According to r²SCAN+D4, SrO3 [Aea2] (+4.5% shear strain between [100] and [010]) has an E_strained − E_unstrained of 2.941 meV atom⁻¹ and a τ of 1.487 GPa. According to DFT (r2SCAN), rhombohedral Al3GaN4 [No. 160] (at 12 GPa) has a relative volume change of -5.062 %. At the DFT-PBEsol level, tetragonal GaTa8 [No. 139] shows a density of states N(E) averaged over approximately E_F ± 0.2 eV of 0.970 states/eV per atom, an elastic stiffness coefficient c11 of 211.1 GPa, an elastic stiffness coefficient c12 of 216.2 GPa, an elastic stiffness coefficient c13 of 169.1 GPa, an elastic stiffness coefficient c33 of 254.4 GPa and an elastic stiffness coefficient c44 of 80.25 GPa. According to r²SCAN+D3(BJ), hexagonal GaS (gallium(II) sulfide) [No. 194] (started as NiAs type) has a mean atomic volume of 17.7 Å³/atom. At the r²SCANh+SOC level, monoclinic AgRbSb2S4 [No. 5] shows a mean atomic volume of 30.7 Å³/atom. According to DFT (LDA), diamond-cubic Ge [Fd-3m] (at 2 GPa) has a mean atomic volume of 21.3 Å³/atom. Experiment gives Ge (Fd-3m) at ambient pressure a volume of 22.64 Å³/atom (298 K, diffraction). According to hybrid DFT (HSE06), orthorhombic Al3Ta2Si [No. 69] has a heat of formation of -0.05 eV/atom. At the rVV10+SOC level, hexagonal TlY2CsSe4 [No. 187] (remark: without LO-TO splitting) shows an ω_max(Γ) of 218 cm^-1. According to hybrid DFT (HSE06), hexagonal CuF3 (copper(III) fluoride) [No. 182] (-2% biaxial strain in the (10-10) plane) has a calculated band-gap energy of 0.40 eV. At the PET-OMat-S (machine-learned potential) level, monoclinic SnGeSe4 [No. 5] (remark: without LO-TO splitting) shows an ω_max(Γ) of 269 cm^-1. According to SG4, monoclinic YP5 (yttrium pentaphosphide) [No. 11] (+1.6% uniaxial strain along [010]) has a lowest optical-branch frequency at the BZ center (negative for an imaginary mode) of 102.2 cm^-1. According to SevenNet-0 (machine-learned potential), tetragonal Ga4PAs2Sb [No. 82] (-1% uniaxial strain along [110]) has a lowest optical-branch frequency at the BZ center (negative for an imaginary mode) of 74.46 cm^-1. According to LDA+SOC, VAl2F4 [I4/mmm] has a maximum local spin moment of 2.042 μ_B and a largest single-atom μ_orb (magnitude) of 0.050 μ_B. At the DFT-PBEsol level, orthorhombic ZnMg2S2Te [No. 36] shows an ε(0) of 8.4. At the PET-OMAD-S (machine-learned potential) level, monoclinic BiLaLi2Te4 [No. 10] shows a lowest optical-branch frequency at the BZ center (negative for an imaginary mode) of 15.53 cm^-1. At the PET-OMAD-S (machine-learned potential) level, TaSi [P213] (remark: without LO-TO splitting) shows an ω_max(Γ) of 416 cm^-1. According to DFT (LDA), NiPtF6 [R-3] has a net magnetization of 0.25 μ_B/atom. As measured, it has a saturation moment per atom of 0.136 μB (LiSbF6 type, 4.2 K, magnetization vs 1/H). According to hybrid DFT (HSE06), monoclinic MgZn5S6 [No. 12] has a calculated E_g (direct) of 1.405 eV. At the r²SCAN-L level, rhombohedral AlInN2 [No. 166] (at 2.5 GPa) shows a mean atomic volume of 10.4 Å³/atom. According to DFT-PBEsol, GaB3P4 [Cm] has a Hill-averaged shear modulus G_H of 110.7 GPa, a VRH Young's modulus of 261.6 GPa, a Γ-point frequency of the computational cell's topmost phonon branch of 740.8 cm^-1, a mixing energy relative to BP and GaP in the P63mc structure of 202.5 meV atom⁻¹, a Poisson's ratio (Hill) of 0.181 and a Vickers hardness (empirical model) of 16.72 GPa. According to DFT-PBEsol, cubic ZrGe (zirconium monogermanide) [No. 225] has a heat of formation of -0.81 eV/atom. At the hybrid DFT (HSE06) level, tetragonal NbCa2O4 [No. 139] shows an elastic stiffness coefficient c33 of 252.2 GPa, an elastic stiffness coefficient c44 of 55.55 GPa, a Poisson's ratio (Hill) of 0.342, a longitudinal wave speed c_L in a polycrystal of 7.221 km/s, a polycrystalline shear wave velocity of 3.542 km/s and a Debye temperature from elastic constants of 498.4 K. At the hybrid DFT (HSE06) level, Li3VO4 [P-43m] shows a calculated band-gap energy of 5.51 eV. Experiment gives Li3VO4 (Pmn21) an optical gap of 3.87 eV (single crystal, UV-visible transmission edge). At the SevenNet-l3i5+D3(BJ) (machine-learned potential) level, GeSbSe3 [R-3] shows a lowest optical-branch frequency at the BZ center (negative for an imaginary mode) of 40.74 cm^-1. According to r²SCAN+rVV10, LaAuSi2 [R-3m] (remark: doubtful: it includes the strain energy of another functional's geometry) has a heat of formation of -0.55 eV/atom. According to DFT-PBEsol, Mg2HgZn3S6 [P3m1] has a mean atomic volume of 21.3 Å³/atom. At the DFT-PBEsol level, chalcopyrite zinc tin arsenide [No. 122] (-0.5% biaxial strain in the (001) plane) shows a mean atomic volume of 24.9 Å³/atom. When unstrained ZnSnAs2 (I-42d) is measured, the volume is 25.04 Å³/atom (diffraction). According to MACE-MPA-0 (machine-learned potential), hexagonal Ti4SbN2S [No. 187] (remark: without LO-TO splitting) has an ω_max(Γ) of 460 cm^-1. According to SevenNet-0 (machine-learned potential), hexagonal Zn2Sr [No. 191] (remark: without LO-TO splitting) has an ω_max(Γ) of 112 cm^-1. At the DFT-PBEsol level, rhombohedral Al4InP5 [No. 160] (on the lattice of InGa4P5) shows a calculated band-gap energy of 0.95 eV. At the DFT (LDA) level, rhombohedral Ga2Tl2S3Se [No. 160] (remark: doubtful: it includes the strain energy of another functional's geometry) shows a heat of formation of -0.38 eV/atom. According to DFT-PBEsol, Rb6OPo2 [P-3m1] has a compression modulus of 14 GPa.